First-principles data

crystal & symmetry & system & functional & remark & result & observed \\
\hline
CaCr$_{3}$O$_{13}$P$_{3}$ & P2$_{1}$/m, no. 11 & - & HSE06 hybrid DFT & - & V/N 11.7 Å³ per atom & - \\
orthorhombic calcium titanate & Pnma, no. 62 & - & HSE06 hybrid DFT & - & calculated minimum direct band gap 3.92 eV & smallest direct gap = 3.5 eV (orthorhombic perovskite, Gamma-Gamma, approximate) \\
RhZnF$_{6}$ & R$\bar{3}$, no. 148 & - & r2SCAN with spin-orbit coupling, self-consistent & hardly tested for such a crystal & K (self-consistent r2SCAN+SOC) -8.89 MJ/m³; magnetocrystalline anisotropy energy per magnetic site in r2SCAN with self-consistent spin-orbit coupling -5.421 meV & - \\
Ca2Nb2O7 & P21 & - & r2SCAN meta-GGA & - & α$_{V}$/3 at 300 K (r2SCAN, full QHA) 10.9 ppm/K; fraction of the positive contribution to thermal expansion canceled by modes with negative Grüneisen parameters at 300 K (r2SCAN) 0.00 % & - \\
Sc$_{2}$YN$_{3}$ & P$\bar{3}$m1, no. 164 & - & derived from DFT (r2SCAN) & - & r2SCAN mean-field band gap underlying one-shot GW 0.34 eV & - \\
MgGeAs2 & I-42d & (100) surface & r2SCAN meta-GGA & - & E$_{surf}$ 0.79 J/m2 & - \\
Al$_{2}$BaSb$_{2}$O$_{7}$ & R32, no. 155 & - & AFQMC on cohesion (with the RPA's size correction) & - & auxiliary-field QMC cohesive energy E$_{coh}$ 5.38 eV atom⁻¹; correlation share of E$_{coh}$ 37 % & - \\
SbSe2 & C2/m & compare: mixture & RPBE against the same mixture relaxed again & - & RPBE reaction energy for formation from the competing phases 4 meV/atom & - \\
ScSbTe$_{3}$ & Pnma, no. 62 & - & r2SCAN+rVV10 & - & crystallographic density D$_{x}$ 5.62 g/cc; decomposition energy ΔE$_{d}$ (compound minus competing phases) 21 meV/atom; crystal binding energy relative to isolated atoms 3.67 eV atom⁻¹ & - \\
Ni$_{4}$Cu$_{3}$NaO$_{12}$ & Im$\bar{3}$, no. 204 & double counting: fixed, bands: r2scan, kelvin: 600 & r2SCAN+DMFT at 600 K with a fixed double counting, paramagnetic & - & DMFT spectral gap in the paramagnetic state 0.0 eV; DMFT quasiparticle mass enhancement m*/m$_{b}$ 1.48; linear specific-heat coefficient γ (DMFT, per f.u.) 29.8 mJ/(mol K²); maximum persistent local moment μ$_{loc}$ (one Cartesian component, paramagnetic DMFT) 0.27 μ_B; largest instantaneous local magnetic moment along one axis from DMFT 1.23 μ_B & - \\
GaTeCl & Pnnm, no. 58 & - & optB86b-vdW & - & formation energy per atom -0.78 eV atom⁻¹ & - \\
X2-scandium oxyorthosilicate & C2/c, no. 15 & - & HSE06 hybrid DFT & - & calculated minimum direct band gap 6.43 eV & - \\
(1 0 0)-oriented In$_{2}$Te$_{2}$S surface & Imm2, no. 44 & - & r2SCAN+rVV10 & - & E$_{surf}$ 0.45 J/m2 & - \\
D022-TiGa3 & I4/mmm & (110) surface & r2SCAN meta-GGA & - & E$_{vac}$ − E$_{F}$ 4.23 eV & - \\
Y3RuO6 & R-3 & - & the RPA on the spins' coupling (on r2SCAN+U's orbitals) & - & FM stabilisation energy in the random-phase approximation (RPA) 0.0 meV per magnetic atom & - \\
ZrCeF$_{7}$ & P2$_{1}$, no. 4 & - & r2SCAN+rVV10 & - & V/N 16.6 Å³ per atom & volume = 16.54 Å³/atom (diffraction) \\
yttrium disulfide (YS$_{2}$) & C2/m, no. 12 & - & r2SCANh & - & net spin moment 0.00 μB per atom & - \\
Bi2Ga4O9 & Pbam & - & r2SCAN meta-GGA & - & V/N 13.0 Å³ per atom & volume = 13.00 Å³/atom (diffraction) \\
ZrK$_{2}$Si$_{3}$O$_{9}$ & P6$_{3}$/m, no. 176 & - & HSE06 hybrid DFT & - & calculated bandgap 6.77 eV & - \\
Sr$_{2}$P$_{2}$S$_{6}$ & P2$_{1}$/c, no. 14 & - & diffusion Monte Carlo on cohesion (with LDA's fixed nodes) & - & diffusion Monte Carlo cohesive energy 4.10 eV atom⁻¹ & - \\
PuRh3B2 & P6/mmm & - & r2SCAN meta-GGA & - & maximum local magnetic moment 4.98 μ_B; spontaneous magnetization 0.00 T; absolute value of the spin polarization at E$_{F}$ 0.00 %; energy advantage of parallel spin alignment over the best alternative arrangement -14.3 meV per magnetic atom & - \\
Ni$_{5}$Li$_{4}$O$_{10}$ & P$\bar{1}$, no. 2 & - & r2SCAN meta-GGA & - & shear modulus G 72 GPa; Young's modulus 181 GPa & - \\
V4O5 & I4/m & - & r2SCAN+U & - & crystallographic density D$_{x}$ 5.17 g/cc; decomposition energy ΔE$_{d}$ (compound minus competing phases) 9 meV/atom & - \\
Co$_{4}$Fe$_{5}$Ge & C2/m, no. 12 & - & r2SCAN meta-GGA & - & bulk modulus B 185 GPa & - \\